WC gives Si2GeSn [P-4m2] (+1% biaxial strain in the (110) plane, other dimensions held) a calculated energy gap of 0.0 eV.

When ZnSe (F-43m) is measured, the density is 5.26 g/cm³ (theoretical density). r²SCAN+D3(BJ) gives ZnSe [P63/mmc] a density of 6.436 g/cc, a mean distance to the closest neighbouring atom of 2.651 angstrom, a lattice parameter along the a axis of 3.756 angstrom, a lattice parameter c of 6.096 angstrom and a minimum distance from Zn to any other atom of 2.651 angstrom.

When Bi2SeTe2 (R-3m) is measured, the formation enthalpy is -101.6 kJ/mol (powder, 298 K, EMF of concentration cells). RPBE+D3 gives Bi2SeTe2 [R-3m] (remark: doubtful: it includes the strain energy of another functional's geometry) an E_form of -0.3 eV/atom.

LDA predicts that Sr2HfTiO6 [Amm2] (-0.75% biaxial strain in the (001) plane) (remark: doubtful) has a hole effective mass (harmonic mean over directions) of 1.336 m_e.

GGA-PBEsol predicts that LiNaClBr [R3m] (+3% biaxial strain in the (0001) plane) has a static dielectric constant of 12.

LDA (VWN) predicts that Bi2Te3-type indium sesquitelluride [R-3m] has a D(E) averaged from about 0.2 eV below to about 0.2 eV above E_F of 0.316 states/eV per atom.

GGA-PBE predicts that NbSiC2 [P3m1] (+2% biaxial strain in the (0001) plane) (remark: doubtful: the average over energy may be far from the value at the Fermi level itself, and can even change the other way) has a D(E) averaged from about 0.4 eV below to about 0.4 eV above E_F of 0.314 states/eV per atom.

PET-OMAD-S+D3(BJ) (machine-learned potential) gives B1 In1 N1 P1 [P-6m2] (remark: doubtful: it relaxed to a cell whose proportions differ from the given one's by over 8%) an E_form of 0.4 eV/atom.